First-principles data

formula	space group	observed	functional	remark	highest optical phonon frequency at Γ [1/cm]
K2SO4	Pnma	highest zone-centre phonon 1146 cm⁻¹ (powder, Raman)	LAK	without LO-TO splitting	1168
stibnite (Sb2S3)	-	-	r2SCAN0	without LO-TO splitting	372
ZnTe	F-43m	highest zone-centre phonon 177 cm⁻¹ (zinc blende, single crystal, 300 K, off-resonance Raman)	r2SCAN+D3	without LO-TO splitting	182
ZB GaAs	-	highest zone-centre phonon 267.5 cm⁻¹ (zone-centre TO phonon)	B3LYP	without LO-TO splitting	256
Ta4AlC3 MAX phase	-	highest zone-centre phonon 685 cm⁻¹ (α, highest Raman-active mode, E1g, Raman spectroscopy)	r2SCAN, harmonic	without LO-TO splitting	680
rock-salt LiF	-	highest zone-centre phonon 305.2 cm⁻¹	rVV10	without LO-TO splitting	296
cubic perovskite BaZrO3	-	highest zone-centre phonon 516 cm⁻¹ (cubic perovskite, single crystal, infrared reflectivity with Kramers-Kronig analysis)	PET-OMat, harmonic, on a structure that the potential relaxed and DFT didn't	without LO-TO splitting	467
tetragonal BiOI	-	-	r2SCAN+rVV10, harmonic	without LO-TO splitting	448
coloradoite (HgTe)	-	HgTe (zinc blende, F-43m): highest zone-centre phonon 116 cm⁻¹ (film, 1.5 K, resonant Raman scattering)	HSE06	without LO-TO splitting	104
rock-salt MnO	Fm-3m	highest zone-centre phonon 293.6 cm⁻¹ (rhombohedrally distorted rock salt, type-II antiferromagnetic, single crystal, 4.3 K, inelastic neutron scattering)	RPBE	without LO-TO splitting	159
anosovite-type Ta3N5	-	Ta3N5 (orthorhombic Ta3N5, Cmcm): highest zone-centre phonon 910 cm⁻¹ (film, 300 K, Raman spectroscopy)	revPBE	without LO-TO splitting	855
rock-salt NaI	-	NaI (Fm-3m): highest zone-centre phonon 115 cm⁻¹ (film, far-infrared transmission)	revPBE+D3	without LO-TO splitting	135